Calculated properties

When a neutral Sc vacancy (site 1 of 2) in YScAlN3 (P3m1) (48-atom cell) is calculated with HSE06, the computed widest gap near the Fermi level is 0.401 eV, the net spin moment of the cell is 3 μB and the largest spin moment on one atom is 0.364 μB.

When a nitrogen atom occupying an oxygen lattice site (N$_{O}$) (site 1 of 4) in K$_3$V$_5$O$_{14}$ (potassium pentavanadate) (P31m) (1 in 28) is calculated with LDA, the computed widest gap near the Fermi level is 1.411 eV and the computed gap between filled and empty levels is 0.000 eV.

When Ga4Al2AsSb5 (P3m1) is calculated with M06-SX, the computed widest gap near the Fermi level is 0.294 eV and the computed gap between filled and empty levels is 0.294 eV.

We ran MS-B86bl on Sb substituting for Bi (site 1 of 2) in BiS2 (C2/m) (1 in 12) and found that its computed widest gap near the Fermi level is 1.274 eV and its computed gap between filled and empty levels is 1.274 eV. Experimentally, BiS2 (monoclinic high-pressure phase, C2/m) has a band gap of 1.1 eV (powder, UV-Vis-NIR spectroscopy).

When a neutral S vacancy in Y2SSe2 (Cmcm) (30-atom cell) is calculated with HSE06 (remark: doubtful: the moment doesn't fit the electron count, so bands are partly filled on this k-mesh), the computed widest gap near the Fermi level is 0.561 eV, the computed gap between filled and empty levels is 0.000 eV, the net spin moment of the cell is 0.750 μB and the largest spin moment on one atom is 0.064 μB.

We ran r²SCAN+rVV10 on an iodine atom occupying a bromine lattice site (I$_{Br}$) (site 2 of 2) in CaH$_2$PbO$_2$Br$_2$ (Cm) (1 in 8) and found that its computed widest gap near the Fermi level is 3.484 eV and its computed gap between filled and empty levels is 3.484 eV.

When Cd$_4$SSe$_3$ (Amm2) is calculated with HSE12, the computed widest gap near the Fermi level is 1.880 eV and the computed gap between filled and empty levels is 1.880 eV.

When Al2BP3 (Cm) is calculated with HSE06, the computed widest gap near the Fermi level is 1.650 eV and the computed gap between filled and empty levels is 1.650 eV.

When a neutral vacancy on the chlorine sublattice (V$_{Cl}$) (site 3 of 4) in Li$_3$CuCl$_4$ (R3m) (32-atom cell) is calculated with r²SCAN+rVV10, the computed widest gap near the Fermi level is 0.763 eV and the computed gap between filled and empty levels is 0.763 eV.

When a neutral vacancy on the phosphorus sublattice (V$_{P}$) in Li$_5$PS (P4/mmm) (56-atom cell) is calculated with HSE06, the computed widest gap near the Fermi level is 1.343 eV and the computed gap between filled and empty levels is 0.000 eV.

When MnSe (manganese selenide) (Amm2) is calculated with B3LYP, the computed widest gap near the Fermi level is 2.739 eV, the computed gap between filled and empty levels is 2.739 eV and the largest spin moment on one atom is 4.492 μB. Experimentally, MnSe (NaCl type, Fm-3m) has a band gap of 2.5 eV.

When As substituting for O (site 2 of 2) in LiC2HO2 (P-1) (1 in 16) is calculated with HSE06 (remark: doubtful: the cell isn't fully relaxed), the computed widest gap near the Fermi level is 1.975 eV, the computed gap between filled and empty levels is 1.975 eV, the net spin moment of the cell is 1 μB and the largest spin moment on one atom is 0.248 μB.

When a bromine atom occupying an oxygen lattice site (Br$_{O}$) in delafossite copper aluminum oxide (R$\bar{3}$m) (1 in 14) is calculated with HSE06, the computed widest gap near the Fermi level is 1.808 eV and the computed gap between filled and empty levels is 0.000 eV.

When CdHgTe2 (P3m1) is calculated with B1WC, the computed widest gap near the Fermi level is 0.564 eV and the computed gap between filled and empty levels is 0.564 eV.

When a neutral vacancy on the barium sublattice (v$_{Ba}$) (10-fold site) in Ba$_3$VO$_5$ (I4/mcm) (36-atom cell) is calculated with r2SCAN (remark: doubtful), the computed widest gap near the Fermi level is 1.725 eV.

When a neutral nitrogen interstitial (N$_{i}$) in ZnGa$_2$SnN$_4$ (Pmm2) (32-atom cell) is calculated with HISS (remark: doubtful), the computed widest gap near the Fermi level is 1.118 eV.

We ran HSE06 on an arsenic atom occupying a vanadium lattice site (As$_{V}$) in MgVO$_3$ (Cmcm) (1 in 6) (remark: doubtful) and found that its computed widest gap near the Fermi level is 1.796 eV.

We ran HSE06 on neutral antisite selenium on the molybdenum sublattice (Se$_{Mo}$) in WMoSe$_4$ (R3m) (24-atom cell) and found that its computed widest gap near the Fermi level is 0.452 eV and its computed gap between filled and empty levels is 0.000 eV. Experimentally, Mo0.5W0.5Se2 (monolayer, P63/mmc) has an optical gap of 1.57 eV (monolayer, 300 K, photoluminescence).

When SiGe (Pmm2) is calculated with LAK, the computed widest gap near the Fermi level is 1.015 eV and the computed gap between filled and empty levels is 1.015 eV. Experiment gives Si0.5Ge0.5 (alloy, amorphous) an optical gap of 1.43 eV (film, hydrogenated a-Si,Ge:H, about 50 at.% Ge, magnetron sputtered, Tauc plot).

When a neutral I vacancy (site 2 of 2) in Na2LaTlI6 (R3) (30-atom cell) is calculated with HSE06, the computed widest gap near the Fermi level is 2.493 eV, the computed gap between filled and empty levels is 1.128 eV, the net spin moment of the cell is 1 μB and the largest spin moment on one atom is 0.255 μB.

We ran HSE06 on a neutral vacancy on the lithium sublattice (V$_{Li}$) in zinc-blende lithium bromide (54-atom cell) and found that its computed widest gap near the Fermi level is 5.703 eV, its computed gap between filled and empty levels is 0.000 eV, its net spin moment of the cell is 1 μB and its largest spin moment on one atom is 0.141 μB. Measurements on undoped LiBr (NaCl structure, Fm-3m) find a band gap of 7.6 eV.

When a phosphorus atom occupying a sulfur lattice site (P$_{S}$) (site 1 of 2) in a sheet of Pt$_3$TeS$_4$Se (1 in 16) is calculated with r²SCAN+SOC, the computed widest gap near the Fermi level is 0.990 eV and the computed gap between filled and empty levels is 0.000 eV.

We ran HSE06 on a tellurium atom occupying a phosphorus lattice site (Te$_{P}$) in chalcopyrite cadmium silicon phosphide (1 in 16) and found that its computed widest gap near the Fermi level is 1.732 eV and its computed gap between filled and empty levels is 0.000 eV. When undoped CdSiP2 (chalcopyrite, I-42d) is measured, the band gap is 2.2 eV (0 K).

When MgCd$_2$ZnSe$_4$ (P3m1) is calculated with HSE06, the computed widest gap near the Fermi level is 1.946 eV and the computed gap between filled and empty levels is 1.946 eV.

We ran PBEsol on a silver atom occupying a vanadium lattice site (Ag$_{V}$) in tetragonal scheelite bismuth vanadate (1 in 4) and found that its computed widest gap near the Fermi level is 1.118 eV and its computed gap between filled and empty levels is 0.000 eV.

When a sulfur atom occupying an oxygen lattice site (S$_{O}$) (site 2 of 3) in BaWO$_4$ (barium tungstate) (P2$_1$/m) (1 in 16) is calculated with PBEsol, the computed widest gap near the Fermi level is 2.391 eV and the computed gap between filled and empty levels is 2.391 eV.

We ran HSE06+D3(BJ) on Ag$_2$BC$_{11}$F$_{10}$ (Cm) (close pair) and found that its computed widest gap near the Fermi level is 2.190 eV and its computed gap between filled and empty levels is 1.966 eV.

We ran DD-RSH-CAM on Ga$_4$Al$_2$PAs$_5$ (R3) and found that its computed widest gap near the Fermi level is 1.784 eV and its computed gap between filled and empty levels is 1.784 eV.

We ran vdW-DF2 on a cadmium atom occupying a silicon lattice site (Cd$_{Si}$) (site 2 of 2) in SiO$_2$ (silica) (Ibam) (16.7% Cd) and found that its computed widest gap near the Fermi level is 3.141 eV and its computed gap between filled and empty levels is 0.032 eV. In the lab, undoped SiO2 (phase not stated) shows a band gap of 9.0 eV (indirect).

We ran HISS on ZnTe (zinc telluride) (P6$_4$22) and found that its computed widest gap near the Fermi level is 1.740 eV and its computed gap between filled and empty levels is 1.740 eV. Experimentally, ZnTe (phase not stated) has a band gap of 2.25 eV (direct, mainly room-temperature values).

We ran HSE06+D3(BJ) on a silver atom occupying a zinc lattice site (Ag$_{Zn}$) in ZnC$_2$O$_4$ (zinc oxalate) (P2$_1$/c) (1 in 4) and found that its computed widest gap near the Fermi level is 2.442 eV, its computed gap between filled and empty levels is 1.786 eV, its net spin moment of the cell is 1 μB and its largest spin moment on one atom is 0.563 μB.

We ran PBEsol on BaLaCuSe$_3$ (Pnma) and found that its computed widest gap near the Fermi level is 1.056 eV and its computed gap between filled and empty levels is 1.056 eV.